Simulation summary

r2SCAN+rVV10 run on Ag2ZnSnS3 (C2) finished: mean atomic volume = 21 Å3/atom
r²SCAN run on KBaFe3CoAs4 (Ccc2) finished: mean atomic volume = 21 Å3/atom
r²SCAN run on TiGaSn (Cmmm), no spin finished: mean atomic volume = 20 Å3/atom
r²SCAN run on anatase titanium dioxide (I4₁/amd) finished: mean atomic volume = 11 Å3/atom; vs measured: volume = 11.35 Å³/atom (298 K, diffraction)
r2SCAN+U run on SrLa₂MnO₆ (P2₁/c) finished: mean atomic volume = 14 Å3/atom
r2SCAN+rVV10 run on ZrSe₄ (P2₁) finished: mean atomic volume = 26 Å3/atom
r²SCAN run on TiCrSn₄ (P6₂22) finished: mean atomic volume = 22 Å3/atom
r²SCAN run on SrGa₂GeN₄ (P3₁21) finished: mean atomic volume = 13 Å3/atom
r2SCAN+rVV10 run on FeAlSb (F4̄3m) finished: mean atomic volume = 18 Å3/atom
r²SCAN run on Mg3Cd2O5 (P21/m) finished: mean atomic volume = 11 Å3/atom
r²SCAN run on Ti₂MoCr (C2/m) finished: mean atomic volume = 16 Å3/atom
r2SCAN+rVV10 run on BiSc₃Te₆ (Pmc2₁) finished: mean atomic volume = 32 Å3/atom